First-principles data

At the HSE06@PBE level, defect chalcopyrite zinc selenogallate (#82) shows a theoretical band gap of 2.21 eV. When it is measured, the band gap is 2.2 eV (defect chalcopyrite, 298 K, approximate).
According to HSE06, SnSi5C6 (#157) has a theoretical band gap of 3.33 eV.
At the PBE level, Ba2SO (P4/mmm) shows a theoretical band gap of 1.60 eV.
According to HSE06@PBE, the (11-20) face of Al2PSb (#156) (film 6.1 angstroms in thickness) has a theoretical band gap of 1.07 eV.
According to r2SCAN, gallium(III) antimonide (remark: doubtful: the gap is so narrow that the bands may be crossed or inverted) has a theoretical band gap of 0.11 eV. Measurements on it find a band gap of 0.7 eV (sphalerite).
At the GLLB-SC level, the (11-20) face of alpha-germanium(II) telluride (film 22.9 angstroms in thickness) shows a theoretical band gap of 0.72 eV. When bulk GeTe (R3m) is measured, the optical gap is 0.8 eV (crystalline, approximate absorption edge, probably Burstein-shifted above the true gap).
According to RPBE, the (11-20) face of AgCuAl (#156) (film 4.2 angstroms in thickness) has a theoretical band gap of 0.00 eV.
According to HSEsol, In2GaB3N3P3 (#157) has a theoretical band gap of 0.83 eV.
According to HSE06@PBE, the (010) surface of In2GaP3 (Imm2) (18.2 Å film) has a theoretical band gap of 1.69 eV.
At the PBE level, BaSr3In4O10 (#1) shows a theoretical band gap of 0.98 eV.
According to SCAN, Sn2GeSi5 (#1) has a theoretical band gap of 0.33 eV.
At the HSE06@PBE level, the (110) face of elemental silicon (film thickness: 3.8 Å, termination: H) shows a theoretical band gap of 2.87 eV. Measurements on bulk Si (adamantine, Fd-3m) find a band gap of 1.12 eV (300 K).
According to HSE06@PBE, the (10-10) face of Mg2SnS3 (#164) (film 6.6 angstroms in thickness) has a theoretical band gap of 2.97 eV.
At the HSE06@PBE level, Mg2SSe (R3m) shows a theoretical band gap of 3.55 eV.
According to HSE06@PBE, a (110)-oriented film of indium monoarsenide (about 9 Å thick, with nitrogen in place of the outermost arsenic) (remark: doubtful: the gap is so narrow that the bands may be crossed or inverted) has a theoretical band gap of 0.02 eV.
At the r2SCAN level, zircon-type ScAsO4 (I41/amd) shows a theoretical band gap of 4.70 eV.
According to revTPSS, a 2D slab of W2MoTe4Se2 has a theoretical band gap of 1.32 eV.
At the HSE06 level, the (010) surface of SnGeSb2Te5 (Cm) (6.1 Å film) shows a theoretical band gap of 0.88 eV.
At the HSE06@PBE level, a 2D slab of Sn2AsBr (#31) (1 ML) shows a theoretical band gap of 0.90 eV.
According to LDA (VWN), IrPtSi2 (P21/m) has a theoretical band gap of 0.00 eV.
According to PBEsol, the (110) face of YPaO4 (#141) (film 5.7 angstroms in thickness) has a theoretical band gap of 2.93 eV.
At the HSE06@PBE level, In2SeS (#160) shows a theoretical band gap of 0.97 eV.
According to HSE06, the (110) face of OsRuAs4 (#10) (film 5.3 angstroms in thickness) has a theoretical band gap of 0.59 eV.
At the WC level, the (10-10) face of Ba2TiNbS6 (#164) (film 11.7 angstroms in thickness) shows a theoretical band gap of 0.00 eV.
According to GLLB-SC, the (110) face of chalcopyrite-type zinc germanium diphosphide (film 5.8 angstroms in thickness) has a theoretical band gap of 0.69 eV. Experimentally, bulk ZnGeP2 (I-42d) has a band gap of 2.0 eV (single crystal, absorption edge and electroreflectance).
According to PBE, the (111) face of L12 Fe3Ge (film 8.4 angstroms in thickness) has a theoretical band gap of 0.00 eV.
According to PBE0@PBE, LaYO2H2 (#129) has a theoretical band gap of 4.26 eV.
At the SCAN level, a (001)-oriented film of lead monoselenide (~9 Å thick) shows a theoretical band gap of 0.88 eV.
At the optB88-vdW level, ScGa2AlN4 (#156) shows a theoretical band gap of 2.68 eV.
According to HSE06@PBE, the (10-10) surface of SiGe (R-3m) (5.7 Å film, hydrogen-capped) has a theoretical band gap of 2.34 eV. Experimentally, Si0.5Ge0.5 (alloy, amorphous) has an optical gap of 1.45 eV (film, hydrogenated a-Si,Ge:H, about 50 at.% Ge, glow discharge, Tauc plot).
At the HSE06@PBE level, 2H-tungsten(IV) telluride shows a theoretical band gap of 1.16 eV. Experimentally, WTe2 (Pmn21) has a band gap of 0.07 eV (nanostructure, 1 layer, micro-focus laser ARPES at 30-40 K).
According to HSE03, a sheet of InSbSeTe2 (R3m) (1 layer) has a theoretical band gap of 0.88 eV.